| Formula | Space group | System | expt. | Theory | Remark | Result |
|---|---|---|---|---|---|---|
| Ti<sub>3</sub>IrSi<sub>4</sub> | Pm, no. 6 | gallium atom occupying a silicon lattice site (site 1 of 4), 12.5% Ga doping | - | DFT (r2SCAN) | doubtful: the average over energy may be far from the value at the Fermi level itself, and can even change the other way | density of states within about 0.4 eV of the Fermi level 0.487 states/eV per atom |
| SnBiSbTe<sub>4</sub> | R3m, no. 160 | 2D sheet, 1-layer | - | HSE03 | doubtful | ionization energy 5.10 eV |
| L10 NiPt | P4/mmm, no. 123 | - | - | DFT (PBEsol) | - | density 16.40 g/cm³; mean distance to the nearest neighbour 2.605 Å; mean distance from Pt to its 12 nearest neighbours 2.631 Å; mean distance from Ni to its 12 nearest neighbours 2.631 Å |
| Ti<sub>2</sub>Ga | P6<sub>3</sub>/mmc, no. 194 | neutral titanium vacancy (14-fold site), in the titanium-rich limit, using a cell of 36 atoms | - | DFT (LDA) | doubtful: it includes the strain energy of another functional's geometry | defect formation energy 1.87 eV |
| SnGe<sub>3</sub> | P-4m2, no. 115 | neutral germanium vacancy (next to 2 Ge and 2 Sn), 32 atoms/cell | - | DFT (PBEsol) | - | density of states within about 0.4 eV of the Fermi level 0.251 states/eV per atom |
| Nb<sub>2</sub>Si<sub>3</sub>C<sub>5</sub> | Imm2, no. 44 | - | - | DFT (r2SCAN) | - | density of states within about 0.4 eV of the Fermi level 0.475 states/eV per atom |
| β-MgCl2 | P-3m1 | sheet, 3 layers | bulk MgCl2 (R-3m): band gap 7.5 eV (estimated from Cl K X-ray emission and absorption spectra) | HSE06@PBE | - | calculated smallest direct gap 7.132 eV |
| SnGeSi<sub>6</sub> | P-42m, no. 111 | indium atom occupying a tin lattice site, on 1 of 4 sublattice sites | - | SevenNet-0 (machine-learned potential) | - | substitution energy 0.42 eV |